First-principles data

Q: What does DFT-r2SCAN give for RhC6N6H3 (P-31m) (+1.2% biaxial strain in the (0001) plane)?
A: The volume is 13.8 Å³/atom.

Q: What does DFT-r2SCAN give for Au2Sn3 (P63/mmc)?
A: The volume is 24.4 Å³/atom.

Task: estimate the PET-OMat-S+D3(BJ) (machine-learned potential) result for LiH3O2 (C2/m) ((001)-plane biaxial strain: +0.75%).
Answer: volume 7.4 Å³/atom
Experimentally, unstrained LiH3O2 (C2/m) has a volume of 7.59 Å³/atom (diffraction).

Q: What does PBEsol+D3(BJ) give for C4H5N3O2 (P1) (at p = 6 GPa)?
A: The volume is 7.4 Å³/atom.
In experiments on C4H5N3O2 (P1) at ambient pressure, the volume is 9.69 Å³/atom (105 K, diffraction).

Task: estimate the DFT-HSE06 result for chalcopyrite CuBSe2 (I-42d) (at p = 3 GPa).
Answer: volume 16.5 Å³/atom

Task: estimate the HSE06+D3(BJ) result for W3NbSe7Te (P3m1) ([1-100] axis strained uniaxially by +1.5%).
Answer: volume 19.8 Å³/atom

Task: estimate the DFT-r2SCAN result for Zr3W2 (I4/mmm) (+1.6% uniaxial strain along [001]).
Answer: volume 19.9 Å³/atom

Task: estimate the M06-SX result for AlGa2As2Sb (P3m1).
Answer: volume 24.5 Å³/atom